Computed values

Formula & Space group & System & Method & Remark & Result & expt. \\
\hline
Cs$_{2}$Sn$_{2}$Cl$_{5}$I & No. 38 & biaxially strained by -2% in the (001) plane & hybrid DFT (HSE06) & - & d$_{max}$ from Cs to its first coordination shell 3.916 angstrom; out-of-plane strain normal to (001) 1.150 % & - \\
LiTi$_{2}$Ir$_{3}$ & No. 123 & - & LAK & - & calculated bandgap energy 0.00 eV & - \\
MgHgS$_{2}$ & No. 115 & uniaxial strain ε = -3% along [100] & PET-OMAD-S (machine-learned potential) & - & V/N 23.6 Å³/atom & - \\
Ta$_{2}$RhCo & No. 123 & - & hybrid DFT (HSE06) & - & V/N 14.6 Å³/atom & - \\
MgCaSe2 & R3m & - & GAM & - & lowest optical phonon frequency at Γ (imaginary shown as negative) 45.03 cm-1 & - \\
PtPdNi$_{2}$Si$_{2}$ & No. 99 & - & MACE-MPA-0 (machine-learned potential) & - & lowest optical phonon frequency at Γ (imaginary shown as negative) 100.8 cm-1 & - \\
Co$_{2}$FeGa & No. 123 & - & DFT (LDA) & - & net spin moment 1.17 μB/atom & Co2FeGa (Fm-3m): saturation moment per atom 1.292 μB \\
orthorhombic YMn₂Sn₂ & Fmmm, no. 69 & - & SevenNet-l3i5 (machine-learned potential) & - & V/N 20.7 Å³/atom & - \\
NiPdAg$_{2}$O$_{4}$ & No. 10 & biaxially strained by -1% in the (001) plane & vdW-DF-cx & - & V/N 12.4 Å³/atom & - \\
ZnSbSe$_{2}$S & No. 2 & - & r²SCAN+D3(BJ) & - & lowest optical phonon frequency at Γ (imaginary shown as negative) 43.52 cm-1 & - \\
CaYIr$_{2}$ & No. 123 & - & PET-OMat-S (machine-learned potential) & - & G$_{VRH}$ 38.88 GPa; polycrystalline Young's modulus (Hill) 102.8 GPa; elastic constant C$_{11}$ 132.0 GPa; elastic constant C$_{12}$ 87.17 GPa; elastic constant C$_{13}$ 73.46 GPa; elastic constant C$_{33}$ 134.8 GPa & - \\
InPbSb & No. 156 & - & DFT (r2SCAN) & - & V/N 31.1 Å³/atom & - \\
SrAu$_{2}$Zn$_{2}$ & No. 69 & - & DFT-PBEsol & - & near-Fermi-level density of states (DOS, window half-width ≈ 0.4 eV) 0.420 states/eV per atom & - \\
Ti$_{2}$FeSn$_{3}$ & No. 65 & - & DFT (r2SCAN) & not the ground state; doubtful & bulk modulus B$_{0}$ 84 GPa & - \\
Sc$_{2}$S$_{3}$ & No. 12 & - & DD-r²SCANH & - & calculated smallest direct gap 2.533 eV & Sc2S3 (Fddd): optical gap 2.53 eV (at an unstated temperature, by diffuse reflectance, on a powder) \\
Y$_{8}$Si$_{5}$C & No. 82 & biaxially strained by +2.4% in the (001) plane & DFT-PBEsol & - & V/N 23.2 Å³/atom & - \\
CaBi$_{2}$SnO$_{6}$ & No. 146 & at 6 GPa & DFT-PBEsol & without LO-TO splitting & top zone-centre optical mode 633 cm-1 & - \\
LaYCN$_{2}$O$_{2}$ & No. 156 & at 10 GPa & DFT (r2SCAN) & - & lowest optical phonon frequency at Γ (imaginary shown as negative) 100.3 cm-1 & - \\
Rb$_{2}$SnHg$_{2}$Te$_{4}$ & No. 12 & - & hybrid DFT (HSE06) & - & calculated bandgap energy 0.80 eV & - \\
Hg$_{4}$CdSe$_{2}$Te$_{3}$ & No. 44 & biaxially strained by +1% in the (010) plane & PET-OMat-S (machine-learned potential) & - & V/N 34.7 Å³/atom & - \\
BaCa$_{2}$S$_{3}$ & No. 164 & - & DFT-PBEsol & - & elastic constant C$_{13}$ 37.49 GPa; elastic constant C$_{33}$ 95.20 GPa; elastic constant C$_{44}$ 43.36 GPa; ν$_{H}$ 0.243; longitudinal sound speed in the polycrystalline material 5.409 km s⁻¹; transverse elastic wave velocity in the polycrystal 3.152 km s⁻¹ & - \\
PtIrNi2Si2 & P3m1 & - & DFT (r2SCAN) & - & density 11.76 g cm⁻³; mean nearest-neighbor separation 2.331 angstrom; unit-cell parameter a 3.878 angstrom; lattice parameter c 6.078 angstrom; ⟨d$_{NN}$⟩ (Ir site, 10-fold coordination) 2.627 angstrom & - \\
ZrW$_{2}$O$_{8}$ & No. 164 & - & rVV10 & doubtful: it relaxed to a cell whose proportions differ from the given one's by over 8% & lowest optical phonon frequency at Γ (imaginary shown as negative) 27.61 cm-1 & - \\
SrSi$_{2}$ & No. 166 & - & DFT-PBEsol & - & E$_{form}$ -0.40 eV/atom & SrSi2 (I41/amd): formation enthalpy -120.9 kJ/mol (298 K, Knudsen effusion mass spectrometry and weight loss) \\